Task: estimate the PBEsol result for VCl3 (#148).
Answer: lattice constant a 5.910 Å and lattice constant c 18.305 Å
As measured, VCl3 (R-3) has a = 6.01 Å (FeCl3 type, X-ray powder diffraction).

Q: What does r²SCAN give for chalcopyrite MnGeAs2?
A: The lattice constant a is 5.827 Å and the lattice constant c is 11.072 Å.

Q: What does r²SCAN give for OsGe2 (#12)?
A: The lattice constant a is 8.995 Å, the lattice constant b is 3.112 Å, the lattice constant c is 7.711 Å and the cell angle β is 119.20 degrees.

Task: estimate the BEEF-vdW result for Cs2AgBiCl6 double perovskite.
Answer: lattice constant a 11.103 Å
Experimentally, Cs2AgBiCl6 (Fm-3m) has a = 10.793 Å (cubic double perovskite, single crystal, 298 K, single-crystal X-ray diffraction).

Task: estimate the PBE+D3 result for β-RuP4 (#2).
Answer: lattice constant a 4.693 Å, lattice constant b 7.125 Å, lattice constant c 7.498 Å, cell angle α 111.18 degrees, cell angle β 90.35 degrees and cell angle γ 100.44 degrees
Experiment gives it a = 4.713 Å (diffraction, on the paper's own axes).

Task: estimate the B3LYP result for Ba3P3O10Cl (Pca21).
Answer: lattice constant a 14.515 Å, lattice constant b 5.699 Å and lattice constant c 14.371 Å
When Ba3P3O10Cl (Pca21) is measured, a = 14.277, b = 5.597, c = 14.159 Å (293 K, diffraction, on the paper's own axes).

Task: estimate the AM05 result for NaSb (#14).
Answer: lattice constant a 6.756 Å, lattice constant b 6.359 Å, lattice constant c 12.446 Å and cell angle β 117.36 degrees
Experimentally, it has a = 6.8, b = 6.34, c = 12.48 Å (experimental cell quoted from Crystal Structures 1, on the paper's own axes).

Task: estimate the AM05 result for CaTaO2N (#26).
Answer: lattice constant a 7.765 Å, lattice constant b 5.540 Å and lattice constant c 5.655 Å

Task: estimate the r2SCAN+rVV10 result for half-Heusler HfPdSn (F-43m).
Answer: lattice constant a 6.301 Å
As measured, it has a = 6.299 Å (diffraction).

Task: estimate the rev-vdW-DF2 result for rock-salt HfN.
Answer: lattice constant a 4.526 Å
In the lab, it shows a = 4.54 Å (rock-salt).

Q: What does PBEsol give for brown phase BaNd2CuO5?
A: The lattice constant a is 6.670 Å and the lattice constant c is 5.785 Å.
When it is measured, a = 6.695, c = 5.819 Å (diffraction).

Task: estimate the PBEsol result for L12 ZrRh3.
Answer: lattice constant a 3.904 Å
Measurements on ZrRh3 (Pm-3m) find a = 3.927 Å (Cu3Au type).

Q: What does optB86b-vdW give for cotunnite-type BaI2?
A: The lattice constant a is 8.835 Å, the lattice constant b is 5.253 Å and the lattice constant c is 10.662 Å.
As measured, BaI2 (Pnma) has a = 8.922, b = 5.304, c = 10.695 Å (quoted from Brackett et al., on the paper's own axes).

Q: What does BEEF-vdW give for CaAlSiN3 (#9)?
A: The lattice constant a is 9.908 Å, the lattice constant b is 5.691 Å, the lattice constant c is 5.076 Å and the cell angle β is 90.09 degrees.

Q: What does PBEsol give for ErCl3 (#12)?
A: The lattice constant a is 6.780 Å, the lattice constant b is 11.725 Å, the lattice constant c is 6.767 Å and the cell angle β is 108.77 degrees.

Task: estimate the optB86b-vdW result for Tl4PbTe3 (#140).
Answer: lattice constant a 8.876 Å and lattice constant c 13.191 Å
Experimentally, it has a = 8.849, c = 13.059 Å (diffraction).